{"compound": "lithium manganese nickel oxide (Li4Mn3NiO8)", "space_group": "R-3m", "method": "DFT-LDA", "remark": "not the ground state", "largest spin moment on one atom [μB]": 2.142}
{"compound": "ordered Ge0.5Si0.5O2", "space_group": "Cmmm", "method": "PBE+D3", "volume [Å³/atom]": 8.9}
{"compound": "W2MnO6", "space_group": "P1", "method": "DFT (r2SCAN)", "largest spin moment on one atom [μB]": 4.550}
{"compound": "ordered Al0.5Ga0.5As", "space_group": "P4/mmm", "method": "WC", "density of states within about 0.2 eV of the Fermi level [states/eV per atom]": 0.500, "mean Fermi velocity [10⁵ m/s]": 7.024}
{"compound": "NaReO4", "space_group": "I41/amd", "method": "MACE-MPA-0 (machine-learned potential)", "volume [Å³/atom]": 17.5}
{"compound": "Si3Ge2Sn", "space_group": "P3m1", "method": "DFT (r2SCAN)", "remark": "doubtful: so small a gap may close between the k-points", "calculated band gap [eV]": 0.09}
{"compound": "Ir-Co-Ni-Al compound Ir2CoNiAl4", "space_group": "P4/mmm", "method": "PET-OMat-S (machine-learned potential)", "volume [Å³/atom]": 12.9}
{"compound": "Eu-Co-Ga compound Eu2Co15Ga2", "space_group": "R-3m", "method": "PBE+U", "volume [Å³/atom]": 13.4}
{"compound": "BaSnZr2O6", "space_group": "P4/mmm", "system": "at 4 GPa", "method": "PET-OMAD-S (machine-learned potential)", "volume [Å³/atom]": 14.0}
{"compound": "Ni2OS", "space_group": "P-6m2", "system": "at 10 GPa", "method": "DFT (PBEsol)", "volume [Å³/atom]": 10.1}
{"compound": "silver orthovanadate", "space_group": "C2/c", "system": "+3% biaxial strain in the (001) plane, other dimensions held", "method": "DFT (PBE)", "hole mass (harmonic mean over directions) [m_e]": 1.328, "energy relative to the unstrained cell [meV/atom]": 9.559, "mean in-plane stress, positive in tension [GPa]": 2.934}
{"compound": "tantalum niobium vanadium nitride (TaNb2V2N5)", "space_group": "R3m", "method": "PET-OMAD-S (machine-learned potential)", "lowest optical phonon at the zone centre (negative if imaginary) [cm⁻¹]": 90.92}
{"compound": "magnesium zinc oxide (MgZn2O3)", "space_group": "Cmc2_1", "system": "-2% uniaxial strain along [010]", "method": "rigid-ion Morse (force field)", "energy relative to the unstrained cell [meV/atom]": 1.402, "uniaxial stress, positive in tension [GPa]": -1.871}
{"compound": "ordered Hf0.75Zr0.25C", "space_group": "Cmmm", "system": "+3% uniaxial strain along [100], other dimensions held", "method": "PET-MAD-S 1.6 (machine-learned potential)", "energy relative to the unstrained cell [meV/atom]": 14.57, "uniaxial stress, positive in tension [GPa]": 11.98}
{"compound": "hafnium niobium phosphide (HfNbP2)", "space_group": "P-3m1", "system": "P-3m1 order with 25% unlike pairs", "method": "DFT (PBEsol)", "formation energy [eV/atom]": -1.11}
{"compound": "Cd3SO6", "space_group": "P2_1/m", "method": "rev-vdW-DF2", "formation energy [eV/atom]": -1.30}
{"compound": "hexagonal close-packed rubidium", "method": "DFT (PBEsol)", "density [g/cm³]": 1.643, "mean distance to the nearest neighbour [Å]": 4.926, "lattice constant a [Å]": 4.926, "lattice constant c [Å]": 8.220, "mean distance from the Rb site to its 12 nearest neighbours [Å]": 4.962, "expt.": "Rb (cubic, Im-3m): density 1.53 g/cm³"}
{"compound": "platinum cobalt nickel silicide (PtCoNi2Si4)", "space_group": "Pm", "system": "-1.6% uniaxial strain along [010]", "method": "GFN1-xTB (tight binding)", "remark": "doubtful: it relaxed to a cell whose proportions differ from the given one's by over 8%", "energy relative to the unstrained cell [meV/atom]": 0.804, "uniaxial stress, positive in tension [GPa]": -1.280}
{"compound": "ordered GaSb0.25P0.75", "space_group": "P-43m", "system": "on the lattice of Ga4AsP3", "method": "PBE+D2", "calculated band gap [eV]": 0.42}
{"compound": "YAu2", "space_group": "I4/mmm", "method": "MS2", "remark": "doubtful: it includes the strain energy of another functional's geometry", "formation energy [eV/atom]": -0.87, "expt.": "formation enthalpy -253.8 kJ/mol (high-temperature direct synthesis calorimetry)"}
{"compound": "CdMn3Te4", "space_group": "P-3m1", "system": "no spin", "method": "DFT (PBE)", "volume [Å³/atom]": 20.6}
{"compound": "Na-Ag compound NaAg2", "space_group": "Fd-3m", "method": "DFT-LDA", "density of states within about 0.2 eV of the Fermi level [states/eV per atom]": 0.290}
{"compound": "ordered AlTe0.5S0.5", "space_group": "Fmmm", "method": "PET-MAD-S 1.6 (machine-learned potential)", "remark": "without LO-TO splitting", "highest zone-center phonon frequency [cm-1]": 464}
{"compound": "In8N7As", "space_group": "R3", "method": "DFT (PBEsol)", "remark": "doubtful: the gap is so narrow that the bands may be crossed or inverted", "calculated band gap [eV]": 0.04}
{"compound": "calcite-type scandium borate", "space_group": "R-3c", "method": "AM05", "volume [Å³/atom]": 10.0, "expt.": "volume 9.93 Å³/atom (diffraction)"}
{"compound": "cubic SrHfO3", "space_group": "Pm-3m", "system": "at 8 GPa", "method": "PET-MAD-S 1.6 (machine-learned potential)", "remark": "without LO-TO splitting", "highest zone-center phonon frequency [cm-1]": 649}
{"compound": "rock-salt NbC", "space_group": "Fm-3m", "method": "DFT (PBE)", "volume [Å³/atom]": 11.4, "expt.": "volume 11.16 Å³/atom (diffraction)"}
{"compound": "Ba-Cu compound BaCu", "space_group": "Pm-3m", "method": "PBE+SOC", "formation energy [eV/atom]": 0.06}
{"compound": "KNa2PS4", "space_group": "I-42m", "method": "DFT-LDA", "elastic constant C44 [GPa]": 9.13}
{"compound": "Ba-Mg-Bi compound BaMg2Bi2", "space_group": "P-3m1", "system": "+3% biaxial strain in the (0001) plane", "method": "PET-OMAD-S+D3(BJ) (machine-learned potential)", "remark": "without LO-TO splitting", "highest zone-center phonon frequency [cm-1]": 223}
{"compound": "Ga5AlN6", "space_group": "P3m1", "system": "-1.2% biaxial strain in the (10-10) plane", "method": "DFT (r2SCAN)", "remark": "without LO-TO splitting", "highest zone-center phonon frequency [cm-1]": 814}
{"compound": "Ge2HfTiO6", "space_group": "Fm-3m", "method": "DFT (PBE)", "remark": "doubtful: it includes the strain energy of another functional's geometry", "formation energy [eV/atom]": -2.14}